Computed values

1T-NbTe2 in P-3m1, #164
functional: r2SCAN+D3(BJ)
lattice constant a: 3.688 Å
lattice constant c: 6.861 Å
experiment: NbTe2 (P-3m1): a = 3.66 Å (nanostructure)

Mg5Rh4Pd in P4/mmm
functional: DFT-r2SCAN
lattice constant a: 3.099 Å
lattice constant c: 15.51 Å
density: 7.132 g/cm³
mean distance to the nearest neighbour: 2.674 Å
shortest distance between two atoms: 2.659 Å

Ge2K2O7Pb2 in P-3, #147
functional: DFT-HSE06
lattice constant a: 5.807 Å
lattice constant c: 8.035 Å

MoNTa in P4/nmm, #129, chromium atom occupying a molybdenum lattice site (Cr_{Mo}), on 1 of 8 sublattice sites
functional: DFT-PBEsol
lattice constant a: 3.056 Å
lattice constant c: 7.697 Å
mean distance from the doped site to its nearest neighbour: 2.067 Å
change in volume per atom: -1.267 %